Within PET-OMat-S (machine-learned potential), orthorhombic yttrium orthochromite ([100] axis strained uniaxially by -0.8%) (remark: not the ground state) is found to have a cell volume per atom of 11.3 A^3/atom. Within SevenNet-l3i5 (machine-learned potential), LiOH (anhydrous lithium hydroxide) (space group No. 160) is found to have a cell volume per atom of 8.2 A^3/atom. When LiOH (P4/nmm) is measured, the volume is 9.08 Å³/atom (diffraction). La3SnN2 (space group I4/mmm) was studied in r2SCAN, where its cell volume per atom equals 24.6 A^3/atom. NiAgCu6 (space group P2/m) was studied in PBEsol, where its cell volume per atom equals 11.9 A^3/atom. Within PBEsol, Ag3In4Ni5 (space group No. 156) ([11-20] axis strained uniaxially by +1.5%) is found to have a cell volume per atom of 15.1 A^3/atom. Cs2SnClBr5 (space group I4mm) was studied in vdW-DF-cx, where its cell volume per atom equals 34.1 A^3/atom. Within PET-OMat-S (machine-learned potential), Al2CoO8S (space group No. 65) ((001) biaxial strain, ε = -1.6%) is found to have a cell volume per atom of 8.5 A^3/atom. Within HSE06, Al3AsSe4Zn (space group No. 1) is found to have a cell volume per atom of 24.0 A^3/atom. BaPb2Zn (space group No. 139) was studied in MACE-MPA-0 (machine-learned potential), where its cell volume per atom equals 31.2 A^3/atom. Within MACE-MPA-0 (machine-learned potential), Cd2Ir3Ni3 (space group No. 47) is found to have a cell volume per atom of 14.4 A^3/atom. Pb2SnO4 (lead orthostannate) (space group No. 139) was studied in r2SCAN, where its cell volume per atom equals 15.2 A^3/atom. Within AM05, H6Rb3Rh (space group No. 225) is found to have a cell volume per atom of 16.6 A^3/atom. HfIn2O7Si (space group No. 8) was studied in PET-OMAD-S (machine-learned potential), where its cell volume per atom equals 13.5 A^3/atom. Cu3O5Sr2 (space group No. 65) ((010) biaxial strain, ε = -1%) was studied in HSE06, where its cell volume per atom equals 13.2 A^3/atom. Within r2SCAN+rVV10, Al6ScY2Zn6 (space group No. 69) ([001] axis strained uniaxially by +2.4%) is found to have a cell volume per atom of 17.8 A^3/atom. Al6CoCu3Ni2 (space group No. 6) ((001) biaxial strain, ε = +4.5%) was studied in PET-OMat-S (machine-learned potential), where its cell volume per atom equals 13.1 A^3/atom. Pd2PtYb (space group No. 123) ((001) biaxial strain, ε = +0.8%) was studied in r2SCAN (remark: doubtful), where its cell volume per atom equals 17.0 A^3/atom. Within rev-vdW-DF2, In2Mg2Se3Te2 (space group No. 164) is found to have a cell volume per atom of 28.6 A^3/atom. BaGa4O7 (space group Pmn21) (+1% biaxial strain in the (001) plane) was studied in SevenNet-l3i5 (machine-learned potential), where its cell volume per atom equals 15.3 A^3/atom. Within r2SCAN, Cu3Pt2 (space group No. 139) is found to have a cell volume per atom of 13.1 A^3/atom. Within PBEsol, AlAs4Ga5Sb2 (space group No. 156) ((0001) biaxial strain, ε = +2.4%) is found to have a cell volume per atom of 25.6 A^3/atom. Al8CoGa4La2Pt (space group No. 139) was studied in r2SCAN+rVV10, where its cell volume per atom equals 18.2 A^3/atom. ZnSe (zinc monoselenide) (space group No. 136) ((100) biaxial strain, ε = +1.5%) was studied in MACE-MPA-0 (machine-learned potential), where its cell volume per atom equals 25.2 A^3/atom. In experiments on unstrained ZnSe (F-43m), the volume is 22.55 Å³/atom (diffraction). Au3NaTe4Zr (space group No. 44) was studied in SevenNet-l3i5 (machine-learned potential), where its cell volume per atom equals 32.0 A^3/atom. β-uranium disilicide was studied in r2SCAN (remark: doubtful: the cell isn't fully relaxed), where its cell volume per atom equals 18.1 A^3/atom. Experiment gives it a volume of 20.08 Å³/atom (diffraction). Ga2NiSr (space group No. 63) was studied in PBEsol, where its cell volume per atom equals 19.9 A^3/atom. Within PET-OMat-S (machine-learned potential), BiCsSr (space group No. 129) (under 2 GPa pressure) is found to have a cell volume per atom of 45.7 A^3/atom. Co2IrLu3 (space group No. 164) was studied in PBEsol, where its cell volume per atom equals 17.2 A^3/atom. Within CHGNet 0.3.0 (machine-learned potential), PrNi5 (space group P6/mmm) (+0.8% biaxial strain in the (0001) plane) is found to have a cell volume per atom of 14.2 A^3/atom. Measurements on unstrained PrNi5 (P6/mmm) find a volume of 14.12 Å³/atom (diffraction). Within optPBE-vdW, AgAl6NiPt2 (space group No. 156) is found to have a cell volume per atom of 16.2 A^3/atom. GeLaNV (space group No. 129) was studied in PET-OMat-S (machine-learned potential), where its cell volume per atom equals 17.1 A^3/atom. anti-NiAs-type rhodium monoboride was studied in r2SCAN, where its cell volume per atom equals 10.1 A^3/atom.